Computed values

Compound	Symmetry	Case	Functional	Calculated bandgap energy [eV]	lab value
Bi₂O₂Te	I4/mmm	+2% [001] uniaxial strain	AM05+SOC	0.00	-
HfPtRhSi	I4̄m2	-	DFT-r2SCAN	0.00	-
LaHI2	P63/mmc	-	rVV10	2.81	-
ScInZr2C4	Cmmm	-	rMS-RPBEl	0.00	-
HfPtSe₆Ti	P3m1	-	LDA (VWN)	0.00	-
Ag₂Ba₂S₂Se	C2/m	(001) biaxial strain, ε = -1.5%	DFT-HSE06	1.98	-
Li2BeSnS4	I-4	-	HSE12s	3.76	-
MgMoRu₂	P4/mmm	-	DFT-HSE06	0.00	-
zinc-blende CdS	F-43m	-0.5% biaxial strain in the (110) plane	TPSS	1.27	unstrained CdS (cubic, F-43m): band gap 2.41 eV
BTa	Cmcm	-	DFT-HSE06	0.00	band gap 0 eV (a metal, no gap)
CaRhNiGe2	I-4m2	-	SOGGA	0.00	-
Cu₂Ga₂S₃Se	Cm	-	MS-B86bl	0.37	CuGaS1.5Se0.5 (alloy, I-42d): band gap 2.29 eV (experimental value quoted from Samanta)